First-principles data

crystal, symmetry, system, experimental value, theory, remark, net magnetization [Bohr magnetons per atom]
(110)-oriented Pt4Fe surface, #87, t_film = 8.7 Å, -, HISS, "doubtful: the cells may be in different spin or electronic states, so their differences needn't come from the stated change", 1.06
(100)-oriented CoCeSb2 surface, #129, t_film = 8.6 Å, -, DFT (PBEsol), -, 0.00
AgCdAu6Mn, #8, -, -, r2SCAN meta-GGA, -, 0.49
GaMn2B2, #65, -, -, DFT (PBEsol), -, 0.15
MoSrF6, #5, -, -, DFT-LDA, -, 0.25
PtGdP, -, "(11-20)-oriented slab, ~10 Å thick", -, HSE06 hybrid DFT, -, 2.37
ScTiAg4, P4/mmm, -, -, r2SCAN meta-GGA, -, 0.13
Ni2DySi2, #139, -, -, DFT (PBEsol), -, 0.98
(110)-oriented CuAuNi2 surface, #99, t_film = 7.7 Å, -, DFT (PBEsol), -, 0.27
Hf3Cr2N5, I4/mmm, "(001) surface, 10.9 Å film", -, HSE06 hybrid DFT, -, 0.69
Au8V, #139, -, -, HSE06 hybrid DFT, not the ground state, 0.34
Fe4MnHf5, #123, -, -, r2SCAN meta-GGA, -, 0.05
Mn6MoTi5, -, "(001)-oriented slab, roughly 12 Å in thickness, a {110} face of the cubic parent, outermost titanium substituted with hafnium", -, DFT (PBEsol), -, 0.40
(100)-oriented PtCoFe2 surface, #119, t_film = 7.2 Å, -, HISS, "doubtful: the cells may be in different spin or electronic states, so their differences needn't come from the stated change", 2.21
(10-10)-oriented Mn2Ge surface, #194, t_film = 14.2 Å, -, DFT-LDA, -, 1.26
Fe5Co6Al, Immm, "(001) surface, 17.9 Å film", -, HSEsol, -, 2.08
PtPd2Co, #160, -, -, SOGGA11, -, 0.72
Rh3MnSc2, #164, -, -, DFT (PBEsol), -, 0.75
(11-20)-oriented Co3Fe surface, #166, t_film = 6.2 Å, -, r2SCAN meta-GGA, -, 2.13
PtSnVSe6, #8, "two-dimensional structure, 2-layer slab", -, HSE06+D3(BJ), -, 0.11
L12 Pd3Fe, Pm-3m, -, saturation moment per atom = 1.147 μB (experimental moment per unit cell), TM, -, 1.09
(110)-oriented Ir2FeMg surface, #225, t_film = 8.5 Å, -, HSE06 hybrid DFT, -, 1.10
Pd10Mn, #12, -, -, DFT (PBEsol), -, 0.45
(001)-oriented Ir4Cr surface, #87, t_film = 5.7 Å, -, DFT (PBEsol), -, 0.28